Simulation summary

1. CaAl$_4$O$_7$ (space group C2/c, no. 15): r²SCAN+D3 V/N 12 Å³/atom; vs measured: volume = 12.32 Å³/atom (diffraction)
2. LuFeO$_3$ orthoferrite: r2SCAN meta-GGA local spin moment on Fe 3.80 μB; vs measured: LuFeO3 (P63cm): ordered moment = 2.84 μB (for Fe, at 6 K, by neutron diffraction, on a bulk sol-gel sample)